First-principles data

Formula; Space group; System; measured; Theory; Remark; Result
rubidium cesium zinc phosphide (RbCsZn2P2); P-3m1; -; -; optB86b-vdW; -; CBM effective mass 0.38 m0
Na2TaBiO6; R3; +1.6% biaxial strain in the (0001) plane, other dimensions held; -; rev-vdW-DF2; -; "E(ε) − E(0) 5.218 meV per atom; mean in-plane normal stress in the tension-positive convention 4.344 GPa"
La-Nb-Ru compound LaNb2Ru3; P4/mmm; +2.4% biaxial strain in the (100) plane, other dimensions held; -; HSE; -; computed electronic band gap 0.0 eV
MnFeCoSn; Pmmm; on the lattice of MnCoRuSn; -; WC; -; "density of states N(E) averaged over approximately EF ± 0.2 eV 1.241 states/eV per atom; average vF 1.929 10⁵ m/s; electron spin polarization in an energy window around EF -14.64 %; largest local spin magnetic moment μ_spin 2.995 μ_B"
magnesium nickel oxide (MgNiO2); I4_1/amd; -1% biaxial strain in the (001) plane; -; OFR2; not the ground state; net magnetic moment μ 0.5 Bohr magnetons per atom
wurtzite BP; P63mc; -0.8% uniaxial strain along [0001]; unstrained BP (F-43m): volume = 11.77 Å³/atom (diffraction); GFN1-xTB (tight binding); -; mean atomic volume 12 Å^3/atom
MgCs2C2O6; R-3m; -; -; GGA-PBEsol; "doubtful: it relaxed to a cell whose proportions differ from the given one's by over 8%; without LO-TO splitting"; highest phonon wavenumber at q = 0 (without LO–TO splitting) 1409 1/cm
Na2AgP; Cmcm; -; -; mBJ; doubtful; orientationally averaged effective hole mass (harmonic average) 0.556 m0
silver gold indium antimonide (AgAu2InSb2); P-4m2; -; -; PET-OMat-S (machine-learned potential); without LO-TO splitting; highest phonon wavenumber at q = 0 (without LO–TO splitting) 126 1/cm
caesium hexafluoroosmate(V); R-3m; on the lattice of FrOsF6; -; RS-DDH; -; largest local spin magnetic moment μ_spin 2.424 μ_B
discandium carbide; P-3m1; -0.5% biaxial strain in the (0001) plane; -; MS-PBEl; -; computed electronic band gap 0.0 eV
AlIn3P3As; Amm2; +2.4% biaxial strain in the (010) plane; -; r²SCAN; -; lowest optical phonon frequency at Γ (imaginary shown as negative) 55.94 1/cm